Calculated properties

AlH3Na3Sb3Sc2 (R3, no. 146)
functional: MS1
E_form: -0.38 eV/atom

hexagonal Pt2Si
functional: MS2
remark: doubtful: it includes the strain energy of another functional's geometry
E_form: -0.55 eV/atom
expt.: Pt2Si (I4/mmm): formation enthalpy -190 kJ/mol (298.15 K, calorimetry)

Au2Ba (P6/mmm, no. 191)
functional: r2SCAN
E_form: -0.82 eV/atom

Ir2RhTa (P4/mmm, no. 123)
functional: MS-PBEl
remark: doubtful: it includes the strain energy of another functional's geometry
E_form: -0.70 eV/atom

HfSnSe4 (P2/m)
functional: PBEsol
remark: doubtful: it includes the strain energy of another functional's geometry
E_form: -0.78 eV/atom

CuPtSn8 (C222, no. 21)
functional: N12
E_form: -0.24 eV/atom

MgTe4Zn3 (P3m1, no. 156)
functional: SCAN
remark: doubtful: it includes the strain energy of another functional's geometry
E_form: -0.58 eV/atom

O4TaY (I-4m2, no. 119)
functional: LDA
E_form: -3.57 eV/atom
expt.: O4TaY (M' monoclinic, P2/c): formation enthalpy -2067 kJ/mol (powder, 298 K, oxide melt solution calorimetry with literature oxide enthalpies)

AlIrMoW (Pmmm, no. 47)
functional: PBEsol
E_form: -0.26 eV/atom

Al5PtTaTi (P4/mmm, no. 123)
functional: r2SCAN
E_form: -0.43 eV/atom

Cs2Ge2O3 (R-3m, no. 166)
functional: LDA
E_form: -1.63 eV/atom

Ti5Rh (P4/mmm)
functional: PBEsol
E_form: -0.27 eV/atom

TaV3Ge2C2 (P3m1)
functional: LDA
E_form: -0.57 eV/atom

YAlO3 (R32)
functional: MS1
E_form: -3.26 eV/atom
expt.: YAlO3 (perovskite, Pnma): formation enthalpy -1813.4 kJ/mol (298 K)

BaBe2PAs (I4mm)
functional: r2SCAN
E_form: -0.81 eV/atom

IrNTi2 (R-3m, no. 166)
functional: r2SCAN
E_form: -1.35 eV/atom

Fe3LaO9Sr2 (P-3m1, no. 164)
functional: r2SCAN
E_form: -2.46 eV/atom

Al4Cu3PdZr4 (P2/m, no. 10)
functional: PBEsol
E_form: -0.50 eV/atom

SrMg2AsP (P-3m1), 2 + 2 superlattice
functional: PBEsol+D3
E_form: -1.03 eV/atom

Ni2V (Cmcm, no. 63)
functional: LDA
remark: doubtful: it includes the strain energy of another functional's geometry
E_form: -0.24 eV/atom

CuRu2W (Fm-3m, no. 225)
functional: PET-OMat-S (machine-learned potential)
E_form: 0.08 eV/atom

Ba2CN2F2 (P-3m1)
functional: LDA
remark: doubtful: it includes the strain energy of another functional's geometry
E_form: -2.27 eV/atom

Ge2N8Si3Sn (Pm, no. 6)
functional: r2SCAN
remark: doubtful: two programs disagree under PBEsol
E_form: -0.57 eV/atom

Hg4SSeTe2 (R3m, no. 160)
functional: r2SCAN
E_form: -0.19 eV/atom

MoTaTiW (Pm, no. 6)
functional: rev-vdW-DF2
remark: doubtful: it includes the strain energy of another functional's geometry
E_form: -0.07 eV/atom

BiKSeTe (R3m, no. 160)
functional: HSE06
E_form: -0.76 eV/atom

PbGeSe2 (P4/nmm)
functional: HSE06
E_form: -0.33 eV/atom

C3NbTa2 (Immm, no. 71)
functional: r2SCAN
E_form: -0.73 eV/atom

CaK2Te2 (Ibam, no. 72)
functional: PET-OMAD-S+D3(BJ) (machine-learned potential)
E_form: -1.17 eV/atom

KNaTeBr6 (P312)
functional: LDA
remark: doubtful: it includes the strain energy of another functional's geometry
E_form: -1.19 eV/atom

AlPt6Zr (P4/mmm, no. 123)
functional: MACE-MPA-0 (machine-learned potential)
E_form: -0.88 eV/atom

N3Sc4 (Pm-3m, no. 221)
functional: PBEsol
E_form: -1.74 eV/atom